Simulation summary

We ran r2SCAN meta-GGA on monoclinic Ni2Co2Ir (space group C2/m, #12) and found that its mean bond length between the Ir site and its 12 nearest neighbours is 2.567 Å.
When LiTaO3 (space group R-3c) is calculated with r2SCAN meta-GGA, the average volume per atom is 10.6 Å³/atom. In the lab, LiTaO3 (R3c) shows a volume of 10.57 Å³/atom (293 K, diffraction).
We ran HSE06 hybrid DFT on BaMgIn3 (space group I-4m2) (+0.75% uniaxial strain along [100]) and found that its theoretical bandgap energy is 0.00 eV.
When tetragonal Ni4Pt4MnFe (space group P4mm, #99) is calculated with PBEsol+DMFT (remark: not the ground state), the largest persistent d-electron local moment in the paramagnet is 3.871 μ_B and the largest unscreened (instantaneous) d-shell local moment is 3.988 μ_B.
We ran evGW0@PBEsol on monoclinic CdMgCa2Sr2P4 (space group Cm, #8) (under uniaxial strain of -1% in the [100] direction) and found that its theoretical bandgap energy is 2.06 eV.
When rhombohedral GaBPAs (space group R3m, #160) (+2.4% biaxial (0001) strain at constant perpendicular cell length) is calculated with GW (G₀W₀@r2SCAN), the theoretical min. direct gap is 1.764 eV.
We ran r2SCAN meta-GGA on orthorhombic Pb2NiSr (space group Cmcm, #63) (at 1.5 GPa) and found that its longest Sr bond length in the first coordination shell is 3.844 Å and its volumetric strain is -2.651 %.
We ran DFT (PBEsol) on orthorhombic PtFe5Mn2 (space group Imm2, #44) (remark: not the ground state) and found that its ΔHf is -0.01 eV/atom.
We ran revTPSS on monoclinic AuNa5Cl4 (space group C2/m, #12) (remark: doubtful) and found that its hole effective mass (harmonic mean over directions) is 0.933 m_e.
When triclinic C20H16Br2 (space group P-1, #2) is calculated with vdW-DF3-opt1, the electron band mass is 1.72 m_e.
We ran r2SCAN+rVV10 on monoclinic SnTl2F2Cl4 (space group C2/m, #12) ((001) biaxial strain, ε = +2%) and found that its hole effective mass (harmonic mean over directions) is 0.748 m_e, its strain energy Es is 0.812 meV per atom and its mean in-plane stress σ∥ (positive = tensile) is 0.370 GPa.
We ran GAM on Co4InSn2Sb (space group I4/mmm) (on the lattice of Ag4InSn2Sb) and found that its magnetic moment per atom is 0.83 μ_B/atom.
When trigonal Al3Se2S (space group P3m1, #156) (at 3 GPa) is calculated with HSE06+D3(BJ), the theoretical min. direct gap is 3.105 eV.
When Nb6Sn2As (space group P-62m) (on the lattice of Hf6Sn2As) is calculated with HSE06 hybrid DFT, the electronic DOS in a window of about ±0.2 eV centered on the Fermi energy is 0.662 states/eV per atom.
We ran HSE06 hybrid DFT on tetragonal Ga2InSe4 (space group P-42m, #111) and found that its theoretical bandgap energy is 0.00 eV.
When rhombohedral BiIn2Au (space group R3m, #160) is calculated with SevenNet-0 (machine-learned potential) (remark: without LO-TO splitting), the highest Γ-point phonon frequency is 103 cm-1.